DFT results

Ga2Al2NAs3 in P-4m2 by PBEsol => cell volume per atom 19.5 Å^3/atom
KMnBr6 in R-3, No. 148, at the lattice parameters of KReBr6 by r2SCAN => theoretical VBM–CBM gap 0.00 eV
CsAuSe2 in P4/mbm, No. 127, under 1 GPa by AK13 (remark: doubtful) => m_h* (harmonic average over directions) 1.480 m₀
C28H14O6 in P21/c, at 2 GPa by rVV10 (remark: doubtful: the cell isn't fully relaxed) => average electron effective mass 1.94 m₀
In3Y4Fe2 in P2/m, No. 10 by PBEsol => average DOS within approximately ±0.2 eV of the Fermi level 0.744 states/eV per atom, DOS spin polarization near E_F -15.01 %, polycrystalline shear modulus in the Voigt-Reuss-Hill approximation 33.14 GPa, modulus of elasticity (Hill average) 85.40 GPa, largest local spin magnetic moment μ_spin 1.594 μ_B, polycrystalline Poisson's ratio ν (Hill average) 0.288
GdPd2In3 in P6/mmm, No. 191 by mBEEF => net magnetization 1.23 μB/atom
Ga4Al2N3AsP2 in R3, No. 146, under biaxial strain of +1.6% in the (0001) plane by BLYP => average DOS within approximately ±0.4 eV of the Fermi level 0.077 states/eV per atom
SnBr2I2 in C2/c, at 1.5 GPa by r2SCAN+D3(BJ) => cell volume per atom 36.2 Å^3/atom
InGaB2P4 in P1, No. 1 by WC (remark: doubtful: it includes the strain energy of another functional's geometry) => energy relative to the ordered Amm2 structure -6.909 meV atom⁻¹
LiCoC4O4 in P-43m, No. 215, under 4 GPa by LDA => cell volume per atom 15.4 Å^3/atom
Hf2Zr3N4 in P-3m1, +3% biaxial strain in the (0001) plane by SevenNet-l3i5 (machine-learned potential) => total energy per atom referenced to zero strain 28.25 meV atom⁻¹, avg. in-plane stress (+ = tension) 10.88 GPa
La3Cu3Sb4 in I-43d, -1.5% biaxial strain in the (110) plane by HSE06 => theoretical E_g (direct) 0.542 eV, median photon energy of the optical transitions 2.635 eV
PtAsS in P2_13, No. 198 by HSE06 => ΔH_f -0.46 eV per atom
In2NP in R3m, No. 160, under 8 GPa by PBEsol => average DOS within approximately ±0.2 eV of the Fermi level 0.122 states/eV per atom
SnSe in I4/m, +1.6% biaxial strain in the (001) plane by r2SCAN (remark: doubtful) => m_h* (harmonic average over directions) 0.778 m₀ [experiment: unstrained SnSe (orthorhombic Pnma (layered, black-phosphorus-like)): hole mass = 0.2 m_e (Shubnikov-de Haas oscillations)]
In5BP4Sb2 in Pm by PET-OMAD-S (machine-learned potential) => cell volume per atom 25.3 Å^3/atom
YCuS2 in C2/m by r2SCAN => bulk modulus K 70 GPa
Hf3TiTa4Si4 in Amm2, No. 38 by HSE06 => average DOS within approximately ±0.4 eV of the Fermi level 0.353 states/eV per atom
CrRh5 in P4/mmm, No. 123, uniaxial [100] strain of +1.2% by r2SCAN+rVV10 => average DOS within approximately ±0.2 eV of the Fermi level 1.099 states/eV per atom
Nb3Co2RuSi3 in P3m1, No. 156 by r2SCAN => cell volume per atom 15.7 Å^3/atom
CaSc2FeSe6 in R-3, No. 148 by PBEsol => cell volume per atom 22.4 Å^3/atom
K3MgZn2P3O12 in C2, No. 5 by PBEsol => ⟨d_NN⟩ (P site, 4-fold coordination) 1.547 Å
RuB (ruthenium monoboride) in P-6m2, No. 187, under uniaxial strain of +1.6% in the [11-20] direction, other dimensions fixed by HSE06 => average DOS within approximately ±0.2 eV of the Fermi level 0.197 states/eV per atom, mean carrier speed at the Fermi energy 9.286 10⁵ m/s
C4H5N3Se in P-1 by rVV10 => softest optical mode frequency at q = 0 (negative if unstable) 28.95 cm^-1